{"formula": "ZrGeO4", "sg": "P4/nbm", "xc": "PBEsol", "remark": "doubtful", "directionally averaged hole effective mass (harmonic mean) [m_0]": 2.774}
{"formula": "Ta3AgAu", "sg": "Cm", "xc": "r2SCAN+D3(BJ)-ATM", "DOS near EF (about ±0.4 eV) [states/eV per atom]": 0.553, "total energy with respect to the I4mm-ordered phase [meV atom⁻¹]": -1.325}
{"formula": "NbFe2Au8", "sg": "No. 12", "xc": "r2SCAN", "total magnetic moment per atom [Bohr magnetons per atom]": 0.59}
{"formula": "C6H15N3O7", "sg": "P21", "case": "at 2 GPa", "xc": "PET-OMat-S+D3(BJ) (machine-learned potential)", "mean atomic volume [Å³/atom]": 7.9, "experimental value": "C6H15N3O7 (P21) at ambient pressure: volume 8.83 Å³/atom (293 K, diffraction)"}
{"formula": "SrGeP2O8", "sg": "No. 12", "case": "+2.4% equibiaxial strain in (001), other strain components zero", "xc": "HSE06", "computed energy band gap [eV]": 5.98}
{"formula": "Ag2InSbSe4", "sg": "No. 69", "xc": "r2SCAN", "crystallographic density Dx [g/cm3]": 6.916, "mean distance to the closest neighbouring atom [angstrom]": 2.807}
{"formula": "rock-salt CaO", "sg": "Fm-3m", "xc": "rigid-ion Morse (force field)", "isotropic aggregate VP [km/s]": 7.797, "shear sound speed (polycrystalline) [km/s]": 4.389, "θD^el [K]": 609.0, "experimental value": "longitudinal speed of sound 8.094 km/s (300 K, isotropic average from elastic moduli), transverse speed of sound 4.928 km/s (rock salt, 298 K, Hill average of single-crystal constants, pulse ultrasonics), Debye temperature 674.4 K (rock salt, single crystal, 298 K, from elastic constants, Hill average from single-crystal constants)"}
{"formula": "UReB3", "sg": "No. 194", "case": "+1.6% [11-20] uniaxial strain", "xc": "PBEsol", "mean atomic volume [Å³/atom]": 11.2, "experimental value": "unstrained UReB3 (P63/mmc): volume 11.40 Å³/atom (diffraction)"}
{"formula": "LiZrNO", "sg": "Pmmn", "xc": "r2SCAN-L", "me* [m_0]": 0.74}
{"formula": "Ti9Zn3CN2", "sg": "P-3m1", "xc": "r2SCAN", "computed energy band gap [eV]": 0.00}
{"formula": "Pt2GeSn", "sg": "Fdd2", "xc": "PBEsol", "DOS near EF (about ±0.4 eV) [states/eV per atom]": 0.402, "Hill shear modulus [GPa]": 42.54, "modulus of elasticity (Hill average) [GPa]": 116.8, "ω_max(Γ) of the simulation cell [cm⁻¹]": 218.7, "total energy with respect to the Pmmn-ordered phase [meV atom⁻¹]": 10.20, "polycrystalline Poisson's ratio ν (Hill average)": 0.372}
{"formula": "TaTe2", "sg": "No. 166", "xc": "optB88-vdW", "computed energy band gap [eV]": 0.00, "experimental value": "TaTe2 (C2/m): band gap 0 eV (metallic, no gap)"}
{"formula": "WMnFeGa", "sg": "No. 216", "xc": "r2SCAN", "mean atomic volume [Å³/atom]": 12.4}
{"formula": "TiIr5", "sg": "No. 216", "xc": "r2SCAN", "mean atomic volume [Å³/atom]": 15.5}
{"formula": "Nb6MnMg", "sg": "Pm-3", "xc": "OFR2", "mean atomic volume [Å³/atom]": 16.8}
{"formula": "TiAu5As", "sg": "No. 123", "xc": "r2SCAN", "DOS near EF (about ±0.2 eV) [states/eV per atom]": 0.533, "spin polarisation of the electronic states near the Fermi level [%]": 2.58, "maximum spin magnetic moment on a single atom [μB]": 0.811}
{"formula": "C10H14O4Pt", "sg": "P-1", "case": "+1% biaxial strain in the (001) plane", "xc": "optB88-vdW", "me* [m_0]": 2.94}
{"formula": "Mo10Si6C", "sg": "No. 162", "xc": "r2SCAN", "crystallographic density Dx [g/cm3]": 8.089, "mean distance to the closest neighbouring atom [angstrom]": 2.378, "unit-cell edge length a [angstrom]": 7.313, "c-axis lattice parameter [angstrom]": 5.053, "mean distance between the Mo site and its first-shell neighbors [angstrom]": 2.495}
{"formula": "Ru2IrO6", "sg": "No. 164", "case": "-1.6% (0001) biaxial strain", "xc": "PBEsol+DMFT", "maximum long-time d-shell magnetic moment in the paramagnetic phase [μB]": 0.101, "largest unscreened (instantaneous) d-shell local moment [μB]": 1.280, "quasiparticle mass renormalization": 1.076}
{"formula": "CdSbI", "sg": "No. 11", "xc": "rVV10", "lowest optical phonon frequency at Γ (imaginary shown as negative) [cm⁻¹]": 10.71}
{"formula": "Ba2HfSe4", "sg": "No. 11", "case": "strained +3.38% in shear between [100] and [010]", "xc": "r2SCAN", "me* [m_0]": 0.66}
{"formula": "Ba4TiRuO8", "sg": "Cmmm", "case": "on the lattice of Sr4TiRuO8", "xc": "HSE06", "maximum spin magnetic moment on a single atom [μB]": 1.458}
{"formula": "W2Co3Ag3", "sg": "No. 38", "case": "pressurized to 5 GPa", "xc": "r2SCAN", "longest center-to-vertex distance in the Co coordination polyhedron [angstrom]": 2.892, "volumetric change [%]": -3.039}
{"formula": "HfTi2C2", "sg": "P63/mmc", "xc": "rSCAN", "remark": "doubtful: it includes the strain energy of another functional's geometry", "E_form [eV per atom]": -0.86}